DFT results

crystal, space group, system, method, remark, result, experiment
ordered MgTe₀.₂₅Se₀.₇₅, "Pm3̄m, #221", -, r2SCAN meta-GGA, -, maximum zone-centre vibrational frequency of the computational cell 271.6 cm-1; enthalpy of mixing ΔH_mix from the Fm3̄m end members MgSe and MgTe 46.27 meV atom⁻¹, -
NiPt₂Au₉ intermetallic, "C2/m, #12", -, r2SCAN meta-GGA, -, shortest Ni–X distance (X in the first shell) 2.768 Å; maximum first-shell Ni–neighbour separation r_max 2.864 Å, -
BaSiP₂O₈, "C2/m, #12", at 1.5 GPa, r2SCAN meta-GGA, -, minimum optical phonon frequency ω_min at the Γ point (imaginary modes negative) 91.20 cm-1; ⟨ε∞⟩ 2.746; orientationally averaged refractive index in the long-wavelength limit 1.657, -
Zr₂NiIn intermetallic, "P4/mmm, #123", -, DFT (PBEsol), -, Fermi velocity averaged over the Fermi surface 2.922 10⁵ m/s; isotropic shear modulus μ (Hill approximation) 36.86 GPa; Hill Young's modulus EH 100.3 GPa; stiffness matrix element C11 161.7 GPa; stiffness matrix element C12 89.33 GPa; stiffness matrix element C13 104.2 GPa, -
Ta₂Pb intermetallic, "I4/mmm, #139", -3.6% isotropic strain within the (110) plane, DFT-LDA, -, atomic volume 18 Å³/atom, -
NiAuIn intermetallic, "Imma, #74", -, r2SCAN meta-GGA, -, cell parameter a 5.531 Å; lattice parameter b 6.640 Å; lattice parameter c 5.980 Å; mass density 11.21 g/cm³; average nearest-neighbor distance 2.627 Å; shortest Ni–X distance (X in the first shell) 2.627 Å, -
GeVCSn, "Cc, #9", at 5 GPa, r2SCAN meta-GGA, -, minimum optical phonon frequency ω_min at the Γ point (imaginary modes negative) 66.34 cm-1, -
Zn₂Be₃SeTe₄, "R3m, #160", -0.75% [112̄0] uniaxial strain, DFT (PBEsol), -, atomic volume 23 Å³/atom, -
Zn3MoO6, R3, +1% biaxial strain in the (0001) plane, PET-MAD-S 1.6 (machine-learned potential), -, atomic volume 11 Å³/atom, -
Al5Ge3, P1, on the lattice of Si5Ge3, MS-PBEl, -, density of states within about 0.2 eV of the Fermi energy 0.472 states/eV per atom, -
3R-molybdenum disulfide, -, shear strain of +3.6% between the [11̄00] and [0001] directions, GFN1-xTB (tight binding), doubtful: it relaxed to a cell whose proportions differ from the given one's by over 8%; without LO-TO splitting, top zone-centre optical mode 403 cm-1, "unstrained MoS2 (P63/mmc): highest zone-centre phonon = 470 cm⁻¹ (300 K, infrared reflectivity)"
ordered W₀.₅Mo₀.₅S₁.₇₅Se₀.₂₅, "P3m1, #156", -0.75% isotropic strain within the (0001) plane, DFT-LDA, -, calculated band gap 0.7 eV, -
WInO4, P21/c, -, DFT (PBEsol), -, bulk modulus B 182 GPa, -
ordered In₀.₂₅Ga₀.₅Al₀.₂₅P, "R3m, #160", -, r2SCAN meta-GGA, -, minimum optical phonon frequency ω_min at the Γ point (imaginary modes negative) 54.44 cm-1; ⟨ε∞⟩ 8.904; orientationally averaged refractive index in the long-wavelength limit 2.984, -
silver thallium oxide (AgTlO₂), "C2/m, #12", -, r²SCAN+D4, -, density of states within about 0.4 eV of the Fermi energy 0.237 states/eV per atom, -
ordered Mg₀.₅Zn₀.₅Se, "P4̄m2, #115", at 6 GPa, DFT-LDA, -, atomic volume 22 Å³/atom, -
ordered In₀.₂Al₀.₈P, "R3m, #160", -, PET-OMat-S (machine-learned potential), -, minimum optical phonon frequency ω_min at the Γ point (imaginary modes negative) 52.25 cm-1; orientation-averaged phonon thermal conductivity at 300 K 31.90 W/(m·K); 300 K lattice thermal conductivity (LTC) transverse to the c axis 41.31 W/(m·K); c-axis lattice thermal conductivity at 300 K 13.07 W/(m·K); Tr(κL)/3 at 300 K with zero isotopic mass variance 31.95 W/(m·K), -
zirconium niobium antimonide (ZrNbSb), "I4/mmm, #139", -2% isotropic strain within the (100) plane, DFT (PBEsol), -, atomic volume 20 Å³/atom, -
magnesium sodium tin sulfide (MgNa₂SnS₄), "I4̄, #82", -, HSE06 hybrid DFT, -, maximum zone-centre vibrational frequency of the computational cell 361.7 cm-1, -
La₂Au₃Zn intermetallic, "Pmm2, #25", -, DFT (PBEsol), -, longitudinal wave velocity of the polycrystalline aggregate 3.149 km s⁻¹; S-wave velocity of the polycrystalline material 1.443 km s⁻¹; ΘD (elastic) 170.5 K, -
TiAu2, I4/mmm, -, DFT-LDA, -, atomic volume 16 Å³/atom, volume = 16.74 Å³/atom (diffraction)
CoNi₈ intermetallic, "I4/mmm, #139", -, r²SCAN+rVV10, -, atomic volume 10 Å³/atom, -
NiAu₂CuSn₂ intermetallic, "Immm, #71", at 8 GPa, TPSS, -, density of states within about 0.2 eV of the Fermi energy 0.391 states/eV per atom, -
barium palladium telluride (BaPdTe), "F4̄3m, #216", -, WC, -, formation energy per atom -1.0 eV/atom, -